DFT results

DFT-PBEsol predicts that CsBrF6 [R-3] (remark: doubtful) has an effective mass of electrons of 3.13 m0.
r2SCAN+SOC predicts that a neutral missing Sc atom (site 2 of 3) in Mg-Sc-Pt compound MgSc$_{5}$Pt$_{4}$ [P4/mmm] (40-atom cell, from the pure elements) (remark: doubtful: it includes the strain energy of another functional's geometry) has a formation enthalpy of 1.93 eV.
DFT-PBEsol gives a neutral missing I atom (2-fold site) in a sheet of yttrium iodide YI$_{3}$ (32-atom cell) a CBM depth below vacuum of 3.85 eV.
DFT (LDA) predicts that a neutral Y antisite on the Mg site (4-fold site) in Mg-Y-Cu compound Mg$_{4}$YCu$_{2}$ [R-3m] (28-atom cell) has a near-Fermi-level density of states (DOS, window half-width ≈ 0.4 eV) of 0.477 states/eV per atom.
DFT-HSE06 gives a thin film exposing the (101) face of Zr-Ga compound Zr$_{5}$Ga$_{3}$ (about 7 Å thick, with Si for the outermost Ga) a near-Fermi-level density of states (DOS, window half-width ≈ 0.2 eV) of 0.674 states/eV per atom.
HISS gives the V-Mo compound VMo$_{3}$ [Fm-3m] a near-Fermi-level density of states (DOS, window half-width ≈ 0.2 eV) of 0.391 states/eV per atom and a mean magnitude of the group velocity on the Fermi surface of 8.305 10⁵ m/s.
DFT-r2SCAN gives a neutral missing Mg atom (site 2 of 4) in Sn$_{3}$Mg$_{4}$Ge$_{3}$O$_{16}$ [P3m1] (26-atom cell) a total spin moment m$_{s}$ of the cell of 2 Bohr magnetons and a largest single-site spin moment (m$_{max}$) of 0.376 Bohr magnetons.
HSE06+D3 gives Sb$_{4}$Te$_{3}$SeBr$_{4}$ [P3m1] a volume per atom of 32.7 Å^3/atom.
vdW-DF-C09 predicts that the (110) surface of WPtNi [I4mm] (9.6 Å film) has a theoretical bandgap of 0.00 eV.
N12 predicts that the Ti-V-Ir compound TiV$_{2}$Ir [P4$_{2}$/mmc] has a near-Fermi-level density of states (DOS, window half-width ≈ 0.4 eV) of 0.914 states/eV per atom.
DFT-HSE06 predicts that alpha-Li$_{3}$N has a theoretical largest energy gap near the Fermi level of 2.006 eV and a theoretical occupied-unoccupied gap of 2.006 eV. Measurements on it find a band gap of 2.18 eV (hexagonal alpha-Li3N, single crystal, optical measurement).
DFT-r2SCAN gives a neutral missing Hf atom in titanium hafnium niobium carbide Ti$_{2}$HfNb$_{2}$C$_{5}$ [R3m] (40-atom cell, from the pure elements) (remark: doubtful: the cell's symmetry or starting geometry may have kept it from a lower structure) a formation enthalpy of 7.71 eV.